Calculated properties

r2SCAN meta-GGA run on (101̄0) Sc₃Ga₄Ge₂ surface [P6̄2m], thickness t = 11.9 Å finished: avg. NN distance rNN = 2.632 angstrom, distance between the top and bottom atomic planes of the slab = 10.30 angstrom, minimum atomic pair distance r_min = 2.570 angstrom
r2SCAN meta-GGA run on NbMoPt₁₄ [P4/mmm] finished: a = 5.561 angstrom, c lattice constant = 7.954 angstrom
AM05 run on Mg₄ScZn₅ [P4/mmm] (remark: doubtful) finished: density of states within about 0.2 eV of the Fermi energy = 0.406 states/eV per atom
r²SCAN+rVV10 run on (110) CoPtCuAl₅ surface [P4mm], thickness t = 10.0 Å finished: net magnetic moment μ = 0.09 μB per atom
N12 run on La₂InSi₂ [P4/mbm] finished: density of states within about 0.4 eV of the Fermi energy = 0.518 states/eV per atom
HSE06 hybrid DFT run on ScHf2NiCu2Al3 [Amm2] finished: density of states within about 0.2 eV of the Fermi energy = 0.429 states/eV per atom
HSE06 hybrid DFT run on (101) MgSc₂Ge₂ surface [P4/mbm], thickness t = 12.0 Å (remark: doubtful: it includes the strain energy of another functional's geometry) finished: γ_surf = 1.59 J/m2
r²SCAN+D3(BJ) run on In₄Ga₄Se₇Te [P1], neutral In vacancy (site 2 of 4), supercell of 32 atoms finished: computed largest energy gap near the Fermi level = 0.625 eV, computed highest occupied to lowest unoccupied eigenvalue gap = 0.000 eV
r²SCAN+D3(BJ) run on Ta₅Nb₆Pd [Immm], neutral Ta vacancy (site 2 of 3), supercell of 24 atoms finished: density of states within about 0.4 eV of the Fermi energy = 0.986 states/eV per atom
DFT-LDA run on Ti4CO [I41md], (110) surface, 7.4 Å film finished: density of states within about 0.2 eV of the Fermi energy = 1.291 states/eV per atom
DFT (PBEsol) run on V₃CrPt₄ [I4/mmm] (remark: doubtful) finished: density of states within about 0.4 eV of the Fermi energy = 0.854 states/eV per atom, spin polarization around the Fermi energy = -0.72 %, largest single-site spin moment (m_max) = 1.626 μ_B, ΔE_mix vs. P4/mmm VPt and P4/mmm CrPt = -18.47 meV per atom
r²SCAN+D3(BJ) run on Ga₂Se₅ [C2/m] finished: volume = 24.8 Å3/atom
r2SCAN meta-GGA run on ZnN₆ [P1] finished: computed largest energy gap near the Fermi level = 3.970 eV, computed highest occupied to lowest unoccupied eigenvalue gap = 3.970 eV
BLYP run on Y₆NiIn₂ [P6̄2m] finished: density of states within about 0.4 eV of the Fermi energy = 1.352 states/eV per atom
HSE06 hybrid DFT run on (112̄0) CaAu₂Al surface [R3̄m], thickness t = 4.5 Å (remark: doubtful: it includes the strain energy of another functional's geometry) finished: γ_surf = 0.86 J/m2
DFT (PBEsol) run on epsilon-W₂C, In at the W position, 1 out of 18 finished: density of states within about 0.4 eV of the Fermi energy = 0.499 states/eV per atom
DFT (PBEsol) run on La₂Ir₄RhGe₃ [C222] (remark: doubtful: it relaxed to a cell whose proportions differ from the given one's by over 8%) finished: density of states within about 0.4 eV of the Fermi energy = 0.586 states/eV per atom
HSE06 hybrid DFT run on GeSi5 [P21/m] finished: volume = 20.5 Å3/atom
HISS run on Fe₃Ir [Pmmn] finished: net magnetic moment μ = 2.47 μB per atom
HSE06 hybrid DFT run on Sc2Ge3Te6 [Cm], Se substituting for Te (site 3 of 6), 1 in 18 finished: density of states within about 0.4 eV of the Fermi energy = 0.149 states/eV per atom
HSE06 hybrid DFT run on (010) CdTe surface [Pnma], thickness t = 9.5 Å finished: EA = 3.32 eV [observed: CdTe (F-43m): electron affinity 4.2 eV]
r2SCAN meta-GGA run on MgV₂O₆ [C2/c], Cu at the Mg position, 1 out of 4 finished: substitution energy = 5.17 eV
DFT (PBEsol) run on SrMgPd2Hg [F222] finished: density of states within about 0.4 eV of the Fermi energy = 0.358 states/eV per atom
HSE06 hybrid DFT run on CdHg₃Se₂Te₂ [R3m], neutral Hg vacancy (next to 4 Se), pure-element reservoirs, 32-atom supercell (remark: doubtful: it includes the strain energy of another functional's geometry) finished: defect formation enthalpy ΔHf = 2.46 eV
AM05 run on (110) YScAgZn surface [F4̄3m], thickness t = 7.3 Å (remark: doubtful: it includes the strain energy of another functional's geometry) finished: γ_surf = 1.37 J/m2
HSE06 hybrid DFT run on ilmenite-type ZnSnO₃ [R3̄], Ta at the Zn position, 1 out of 8 finished: computed largest energy gap near the Fermi level = 1.837 eV, computed highest occupied to lowest unoccupied eigenvalue gap = 0.000 eV [observed: undoped ZnSnO3 (R-3): optical gap 3.7 eV (at an unstated temperature, by optical absorption)]
N12 run on Mg4CdZnSe6 [P2/m], neutral Cd vacancy, 48-atom cell, from the pure elements (remark: doubtful: it includes the strain energy of another functional's geometry) finished: defect formation enthalpy ΔHf = 2.12 eV
r2SCAN meta-GGA run on Ca2GeS4 [Fddd], (001) surface, 3.8 Å film finished: computed energy gap = 2.77 eV
DFT (PBEsol) run on Hf₃Pd₃Zn₂ [P6₃/mcm], Li at the Pd position, 1 out of 12 finished: density of states within about 0.4 eV of the Fermi energy = 0.629 states/eV per atom
DFT-LDA run on (010) MgCdZn₂Se₄ surface [Cm], thickness t = 8.2 Å (remark: doubtful: it includes the strain energy of another functional's geometry) finished: γ_surf = 0.47 J/m2
MACE-MPA-0 (machine-learned potential) run on (100) BaSr₂CaSb₂O surface [I4mm], thickness t = 12.3 Å finished: γ_surf = 0.54 J/m2
SevenNet-0 (machine-learned potential) run on ScAg3Zn2 [P63/mmc] finished: lowest zone-center optical phonon frequency (negative if imaginary) = 27.16 cm⁻¹